PBE0 predicts that 2D layered perovskite caesium antimony iodide has a formation energy from the elements of -1.00 eV/atom. revPBE gives Bi4Si3O12 [I-43d] a formation energy from the elements of -1.86 eV/atom. PBE+D3 gives CrB-type NbB [Cmcm] a formation energy from the elements of -0.85 eV/atom. r2SCANh predicts that Ga₃Nd₃Ge₂O₁₀S₃ [P6̄2c, hexagonal] has a formation energy from the elements of -2.39 eV/atom. PET-OMATPES (a learned potential that was trained on r2SCAN), at its own relaxed structure and not DFT's gives rock-salt stannous telluride a formation energy from the elements of -0.27 eV/atom. Measurements on it find a formation enthalpy of -0.317 eV/atom (NaCl structure (B1), 298 K). OFR2 predicts that cadmium tetraphosphide (CdP₄) [P2₁/c, monoclinic] has a formation energy from the elements of -0.11 eV/atom. PBE predicts that Sn₃CdCs₂Se₈ [P2₁2₁2₁, orthorhombic] has a formation energy from the elements of -0.68 eV/atom. LDA gives dolomite calcium magnesium dicarbonate [R3̄, rhombohedral] a formation energy from the elements of -2.48 eV/atom. Experimentally, it has a formation enthalpy of -2328 kJ/mol, or -2.413 eV/atom (dolomite, 298 K). PBE predicts that MoNa₃O₄Cl [P4/nmm, tetragonal] has a formation energy from the elements of -2.04 eV/atom. PBEsol predicts that dipotassium peroxide (K₂O₂) [Cmce, orthorhombic] has a formation energy from the elements of -1.11 eV/atom. As measured, it has a formation enthalpy of -494.1 kJ/mol (298.15 K). MACE-MPA-0 (a learned potential that was trained on PBE), at its own relaxed structure and not DFT's gives GaZrPd₂ [Fm3̄m, cubic] a formation energy from the elements of -0.73 eV/atom. PBE+D3 gives Mg₂EuSb₂ [P3̄m1, trigonal] a formation energy from the elements of -0.74 eV/atom. SCAN predicts that theta-copper dialuminide [I4/mcm, tetragonal] has a formation energy from the elements of -0.26 eV/atom. Measurements on it find a formation enthalpy of -40.2 kJ/mol (θ). BEEF-vdW predicts that AlB2-type vanadium diboride has a formation energy from the elements of -0.74 eV/atom. Experiment gives it a formation enthalpy of -212.1 kJ/mol (298 K, solute-solvent drop calorimetry). HSE06 gives spinel silver orthomolybdate a formation energy from the elements of -1.18 eV/atom. Measurements on it find a formation enthalpy of -200.4 kcal/mol. revTPSS gives DyAs [Fm-3m] a formation energy from the elements of -1.64 eV/atom. Experimentally, DyAs (Fm-3m) has a formation enthalpy of -78.1 kcal/mol (NaCl structure).